DFT results

Compound & Symmetry & System & lab value & Functional & Average volume per atom [Å³/atom] \\
\hline
Sm-type elemental lithium & - & - & volume 21.06 Å³/atom (20 K, diffraction) & DFT-LDA & 18.5 \\
rock salt scandium(III) nitride & Fm-3m & 3 GPa & ScN (Fm-3m) at ambient pressure: volume 11.46 Å³/atom (diffraction) & PET-OMAD-S (machine-learned potential) & 11.0 \\
gallium mononitride & - & (0001) biaxial strain, ε = +1.5% & unstrained GaN (P63mc): volume 11.52 Å³/atom (diffraction) & DFT (PBEsol) & 11.6 \\
common salt & - & 4 GPa & NaCl (Fm-3m) at ambient pressure: volume 21.99 Å³/atom (293 K, diffraction) & DFT (PBEsol) & 19.5 \\
B2 ScCu & Pm-3m & - & volume 17.26 Å³/atom (diffraction) & r2SCAN meta-GGA & 17.0 \\
Ge$_{2}$SiC & P-4m2 & -1% axial strain in the [001] direction & - & r2SCAN meta-GGA & 16.3 \\
zinc blende boron nitride & - & (110) biaxial strain, ε = +3% & unstrained BN (F-43m): volume 5.91 Å³/atom (diffraction) & GFN1-xTB (tight binding) & 6.2 \\
Cu$_{2}$Ni & Immm & - & - & DFT-LDA & 10.6 \\
Zr2TaWN2 & P4mm & - & - & DFT (PBE) & 14.9 \\
GaScN$_{2}$ & P3m1 & (0001) biaxial strain, ε = -3% & - & DFT (PBEsol) & 12.4 \\
alpha-Sn & Fd-3m & +1.2% biaxial strain in the (111) plane & unstrained Sn (Fd-3m): volume 34.19 Å³/atom (diffraction) & SevenNet-l3i5 (machine-learned potential) & 37.1 \\
alpha-quartz BeF2 & P3121 & - & volume 11.21 Å³/atom (100 K, diffraction) & PET-OMAD-S (machine-learned potential) & 11.4 \\
Zn$_{4}$Li$_{4}$PN$_{3}$ & P-43m & - & - & DFT-LDA & 10.5 \\
Cu$_{2}$La & P6/mmm & - & volume 20.76 Å³/atom (diffraction) & MACE-MPA-0 (machine-learned potential) & 21.1 \\
CsBr$_{2}$F & P4/mmm & - & - & r2SCAN meta-GGA & 33.4 \\
Pb$_{3}$Y & Pm-3m & - & volume 27.89 Å³/atom (diffraction) & DFT (PBEsol) & 27.8 \\